Simulation summary

When BaPbNb2O6 [P4/mmm] is calculated with PBEsol+DMFT, the maximum dynamically screened moment of a d shell in the paramagnetic state is 0.207 Bohr magnetons, the instantaneous d-shell moment (maximum over sites) is 1.490 Bohr magnetons and the effective mass enhancement is 1.241.
We ran HSE12 on an YRh₂Zn₂(100) slab [P4/mbm] (10.8-Å-thick slab) and found that its calculated band gap is 0.0 eV.
We ran SevenNet-l3i5 (machine-learned potential) on AgGaS₂O₈ [C2/m] and found that its average volume per atom is 13 Å³/atom.
When CaZn [R3̄m] is calculated with HSE06, the density of states within about 0.4 eV of the Fermi energy is 0.605 states/eV per atom.
We ran MACE-MPA-0 (machine-learned potential) on S substituting for O (next to 1 Ti and 3 Zn) in Zn2TiO4 [P4322] (1 in 16) and found that its substitution energy is 2.9 eV.
We ran PBEsol+DMFT on a CoPtCu(110) slab [I4mm] (11.3-Å-thick slab) and found that its maximum dynamically screened moment of a d shell in the paramagnetic state is 1.697 Bohr magnetons, its instantaneous d-shell moment (maximum over sites) is 1.907 Bohr magnetons and its effective mass enhancement is 4.822.
We ran PBEsol on Li4Sc3InTe8 [C2/m] and found that its arithmetic mean of the Voigt and Reuss shear moduli is 24.72 GPa, its Young's modulus E in the Hill approximation is 62.93 GPa, its highest Γ-point phonon frequency of the simulation cell is 315.6 cm^-1, its mixing energy relative to LiScTe₂ and LiInTe₂ in the Pnnm structure is 7.089 meV/atom, its isotropic Poisson ratio (VRH) is 0.273 and its aggregate compressional wave velocity VP is 3.834 km s⁻¹.
When the (11-20) surface of PtPd [P-6m2] (4.1 Å film) is calculated with r2SCAN (remark: doubtful), the density of states within about 0.2 eV of the Fermi energy is 2.278 states/eV per atom.
We ran optB88-vdW on a two-dimensional crystal of VSe₂ [P6̄m2] (2-layer-thick film) (remark: doubtful) and found that its WF is 5.6 eV. Experiment gives VSe2 (P-3m1) a work function of 5 eV (film, 1 layer, 300 K, synchrotron photoemission).
When Fᵢ⁰ in BaSrFeO₄ [Cmcm] (pure-element reservoirs, 28-atom supercell) is calculated with HSE06 (remark: doubtful: it includes the strain energy of another functional's geometry), the formation enthalpy is -3.1 eV.
When a Mo₃Cr₄(110) slab [I4/mmm] (10.5-Å-thick slab) is calculated with r2SCAN, the surface energy σ is 3.0 J/m².
When Ca_Na in NaC₂O₂ [P2₁/c] (site fraction 1/8) is calculated with AM05 (remark: doubtful: it includes the strain energy of another functional's geometry), the substitution energy is -0.8 eV.